First-principles data

| Compound | Symmetry | System | Method | Result | measured |
|---|---|---|---|---|---|
| mercurous fluoride | I4/mmm | - | r²SCAN+D4 | heat of formation -1.4 eV atom⁻¹ | formation enthalpy -485 kJ/mol for Hg2F2 (298 K) |
| MoAl4 | Cm | - | G0W0@r²SCAN | hot-electron lifetime at 2 eV (G0W0) 10.6 fs; electron λ_inel (2 eV, G₀W₀) 2.88 nm; electron λ_inel (5 eV, G₀W₀) 1.1 nm; hot-hole lifetime at 2 eV (G0W0) 5.6 fs; inelastic scattering length of holes at 2 eV in the G0W0 approximation 1.4 nm | - |
| spinel zinc indium sulfide | - | temperature: 300 | r2SCAN | largest principal value of the r2SCAN BTE lattice thermal conductivity tensor at room temperature 6.42 W/m-K; isotropic average of the lattice thermal conductivity tensor at room temperature without isotopic disorder (phonon Boltzmann equation, r2SCAN meta-GGA) 6.45 W/m-K; four-phonon contribution to the total scattering rate of heat-carrying phonons at room temperature (BTE, r2SCAN) 9.2 %; cutoff MFP giving half of the total lattice thermal conductivity at room temperature by the BTE with the r2SCAN meta-GGA 148.7 nm; r2SCAN phonon thermal conductivity in the a direction at room temperature from Boltzmann transport theory 6.42 W/m-K; b-axis κ_l at room temperature obtained by solving the BTE with the r²SCAN functional 6.42 W/m-K | - |
| CuGaSeS | Cc | temperature: 300 | r2SCAN | largest principal value of the r2SCAN BTE lattice thermal conductivity tensor at room temperature 8.73 W/m-K; isotropic average of the lattice thermal conductivity tensor at room temperature without isotopic disorder (phonon Boltzmann equation, r2SCAN meta-GGA) 7.65 W/m-K; four-phonon contribution to the total scattering rate of heat-carrying phonons at room temperature (BTE, r2SCAN) 11.4 %; cutoff MFP giving half of the total lattice thermal conductivity at room temperature by the BTE with the r2SCAN meta-GGA 154.7 nm; r2SCAN phonon thermal conductivity in the a direction at room temperature from Boltzmann transport theory 7.37 W/m-K; b-axis κ_l at room temperature obtained by solving the BTE with the r²SCAN functional 6.66 W/m-K | - |
| Zr4AlC2 | Cmcm | - | r2SCAN | incompressibility 152 GPa | - |
| Bi3O5 | C2/m | (11-1) surface plane | r2SCAN | specific surface energy 0.4 J/m² | - |
| KAg2AsO4 | I-42m | - | HSEsol | calculated electronic band gap 1.8 eV | - |
| FeCo2 | P4/mmm | (110) surface plane | r2SCAN | work function Φ 4.9 eV | - |
| C-type lutetium pyrosilicate | - | - | r2SCAN | mean atomic volume 13 Å³ per atom | volume 12.51 Å³/atom (293 K, diffraction) |
| SrZn2O3 | Pmn21 | - | r2SCAN | heat of formation -2.0 eV atom⁻¹ | - |
| NdCrB4 | Pbam | (211) surface | r2SCAN | work function Φ 3.7 eV | - |
| alpha-aluminum fluoride | - | temperature: 300, mass of: Al, mass: 114.8 | Boltzmann equation in the hybrid HSE06, with Al's mass set to 114.8 | ⟨κ_l⟩ (300 K, BTE, HSE06, one element assigned a different mass) 11.44 W/m-K; phonon thermal conductivity κ_ph in the best heat-conducting direction at room temperature from HSE06 Boltzmann transport, with the mass of one atomic species altered 13.14 W/m-K; smallest principal value of the HSE06 BTE lattice thermal conductivity tensor at room temperature with the mass of one element artificially altered 10.59 W/m-K; ratio of maximum to minimum directional lattice thermal conductivity at room temperature from the Boltzmann transport equation with HSE06 and a modified atomic mass for one element 1.24; directionally averaged lattice thermal conductivity of the isotopically pure crystal at room temperature from the Boltzmann transport equation using HSE06, with an altered atomic mass for one element 11.44 W/m-K; mean relative phonon linewidth at room temperature (BTE, HSE06, one element's mass changed) 1.75 % | - |